Simulation summary

Ge3In2O6 (space group I4/mmm) was studied in DFT (PBE) (remark: doubtful: it includes the strain energy of another functional's geometry), where its formation enthalpy equals -0.89 eV per atom. Within rev-vdW-DF2, the calcium tin chloride CaSnCl4 (space group P4/nmm) (at 3 GPa) is found to have a calculated lowest direct band-gap energy E_dir of 2.992 eV. Within DFT (PBEsol), cubic ZrBaO3 (at 8 GPa, starting from the R3m structure) is found to have a density ρ of 6.524 g/cc, an average distance from each atom to its closest neighbor of 2.235 Å and a shortest distance between zirconium and a neighbouring atom of 2.064 Å. As measured, ZrBaO3 (cubic, Pm-3m) at ambient pressure has a density of 6.26 g/cm³ (theoretical density). the platinum nickel silicide Pt3NiSi4 (space group Pm) (-1% biaxial strain parallel to (001)) was studied in revPBE, where its DOS within ~0.2 eV of E_F equals 0.277 states/eV per atom. Within DFT (PBEsol), In4P2AsSb (space group Pm) (+0.75% uniaxial strain along [001]) is found to have a calculated band gap of 0.00 eV. Cr2O3F (space group Amm2) was studied in r2SCAN meta-GGA, where its magnetic moment per atom equals 0.83 μB per atom. Within PET-MAD-S 1.6+D3(BJ) (machine-learned potential), orthorhombic ZnGeN2 (space group Pna21) is found to have a V/N of 11.2 Å^3/atom. Experiment gives ZnGeN2 (Pna21) a volume of 11.40 Å³/atom (diffraction). the molybdenum gallium arsenide MoGaAs (space group I4mm) was studied in PW91, where its calculated band gap equals 0.00 eV. LaBi2Pb (space group P4/mmm) was studied in PET-OMat-S (machine-learned potential), where its formation enthalpy equals -0.53 eV per atom. the magnesium cadmium oxide Mg5CdO6 (space group Cmmm) (fixed Mg5ZnO6 cell) was studied in DFT (PBEsol), where its average distance from each atom to its closest neighbor equals 2.059 Å and its average of the 6 shortest interatomic distances from the Cd site equals 2.157 Å. Within MACE-MPA-0 (machine-learned potential), NbAl2SbO8 (space group Cm) is found to have a Hill-averaged shear modulus G_H of 72.80 GPa, an E_Hill of 190.4 GPa, an isotropic Poisson ratio (VRH) of 0.307, a longitudinal acoustic velocity (polycrystalline average) of 7.638 km/s, a transverse acoustic velocity v_T in polycrystalline form of 4.027 km/s and a Debye characteristic temperature from elastic data of 581.9 K. GeSi5N8 (space group Pm) was studied in AM05 (remark: doubtful), where its CBM effective mass equals 0.53 mₑ.